Calculated properties

tungstia in #113 (+2.4% biaxial strain in the (001) plane, other dimensions held) was studied in DFT (r2SCAN), where its average nearest-neighbor distance equals 1.802 Å, its shortest O–X distance (X in the first shell) equals 1.799 Å and its longest O bond length in the first coordination shell equals 2.109 Å.

tetragonal chalcocite (dicopper sulfide) (+0.5% uniaxial strain along [110]) was studied in DFT (r2SCAN) (remark: doubtful), where its m_h* (harmonic average over directions) equals 1.006 mₑ. In the lab, unstrained Cu2S (α, orthorhombic) shows a hole mass of 1.8 m_e.

Hf3ZrO8 in #111 (+2% uniaxial strain along [001]) was studied in DFT (PBEsol), where its V/N equals 11.1 Å^3/atom.

L12 FeNi3 was studied in DFT (PBEsol), where its V/N equals 10.6 Å^3/atom. As measured, FeNi3 (Pm-3m) has a volume of 11.14 Å³/atom (diffraction).

Be3MnAu3Hg in #146 (+3% biaxial strain in the (0001) plane) was studied in PET-OMat-S (machine-learned potential), where its strain energy per atom equals 12.54 meV atom⁻¹ and its average in-plane stress (tensile positive) equals 4.325 GPa.

Within DFT (PBEsol), SrZrCo4As4 in C2/m (spins ferromagnetic) is found to have a V/N of 15.3 Å^3/atom.

Within r2SCAN+D3(BJ), In2Ga2Se3Te in #42 (+5.4% shear strain between [010] and [001]) (remark: doubtful: so small a gap may close between the k-points) is found to have a calculated band-gap energy of 0.10 eV.

Within DFT (PBE), AlBP2 in #51 (remark: doubtful) is found to have a D(E) averaged from about 0.2 eV below to about 0.2 eV above E_F of 0.033 states/eV per atom.